Calculated properties

When Ca10AlTi8NbSi10O50 in P-1 is calculated with r2SCAN+rVV10, the shear modulus is 73 GPa and the Young's modulus is 185 GPa.
When SrAg12 in I4/mmm, No. 139 is calculated with r²SCAN, the shear modulus is 23 GPa and the Young's modulus is 63 GPa.
We ran a calculation of effective masses (r2SCAN on HSE06's structure, without spin-orbit coupling) on tetragonal PbBi2Nb2O9 and found that its electrons' distance to the next band at their edge is 0.00 eV, its holes' least distance to the next band, among the states near their edge is 0.72 eV, its hole mass in the lightest direction is 0.56 mₑ, its distance from the holes' edge to the other spin's is 0.00 eV and its holes' distance to the next band at their edge is 0.80 eV.
We ran r²SCAN on Pt9In2Pb in P4/mmm, No. 123 and found that its net magnetic moment is 0.00 μB/atom.
When Y3Te4 in C2/m, No. 12 is calculated with r2SCAN+rVV10, the shear modulus is 31 GPa and the Young's modulus is 77 GPa.
We ran Boltzmann equation in the hybrid HSE06 on Sr3Ga2N4 in Pnna, No. 52 and found that its share of the lattice thermal conductivity that is tunnelling between modes at 300 K by the Boltzmann equation in HSE06 is 18.02 %, its ratio of the lattice thermal conductivity in HSE06 at 300 K in the best direction to that in the worst is 1.5, its lattice thermal conductivity in HSE06 at 300 K in the worst direction is 2.12 W/(m K), its mean width of the phonons, as a share of their frequency, in HSE06 at 300 K is 2.4 % and its mean lattice thermal conductivity at 300 K by the Boltzmann equation in HSE06 is 2.63 W/(m K).
We ran r²SCAN on the (11-26) facet of ErNi3Al9 in R32, No. 155 (no spin) and found that its surface energy is 1.81 J/m2.
When the (112) facet of Ca2Au3Ga2 in Cmcm, No. 63 is calculated with GGA-PBEsol, the surface energy is 0.79 J/m2.
Measurements on HgO (Pnma) find a band gap of 2.19 eV (powder, photoconductivity). When HgO in I4/mmm, No. 139 is calculated with HISS, the computed band gap by HISS is 0.00 eV.
When YBiSe3 in R3m is calculated with r²SCAN, the bulk modulus is 25 GPa.
When NbMn2B4 in Immm, No. 71 is calculated with Meep, on r2SCAN, the wire-grid extinction ratio at 365 nm is 28.9 dB and the wire-grid transmittance at 365 nm is 65 %.
We ran a calculation of effective masses (r2SCAN on HSE06's structure, without spin-orbit coupling) on Sr3WO6 in P21/c, No. 14 and found that its distance from the electrons' edge to the other spin's is 0.00 eV, its electrons' distance to the next band at their edge is 0.25 eV, its holes' least distance to the next band, among the states near their edge is 0.00 eV, its hole mass in the lightest direction is 4.31 mₑ, its hole mass in the heaviest direction is 9.47 mₑ and its distance from the holes' edge to the other spin's is 0.00 eV.
We ran Ziman's formula (on r2SCAN's electron-phonon coupling, with PBEsol's spin-orbit correction) on HfNbC2 in R-3m, No. 166 and found that its rise of the phonon-limited resistivity with temperature at 300 K in r2SCAN, with any correction for spin-orbit coupling is 0.445 % per K.
When LaMoO3 in Pnma, No. 62 (temperature: 300, grain: 50) is calculated with r2SCAN+U, the share of the heat-carrying phonons' scattering that is by four-phonon collisions at 300 K by the Boltzmann equation in r2SCAN+U is 8.0 %, the free path beyond which half of the heat is carried at 300 K by the Boltzmann equation in r2SCAN+U is 41.3 nm and the share of the lattice thermal conductivity in r2SCAN+U at 300 K that is left in grains of 50 nm is 57.7 %.
We ran HSEsol on ordered CdSn0.5Ge0.5P2 in I-4, No. 82 and found that its computed band gap is 1.48 eV.
When La5GaTe4 in I4/m, No. 87 is calculated with GGA-PBEsol, the volume is 32.2 Å³/atom.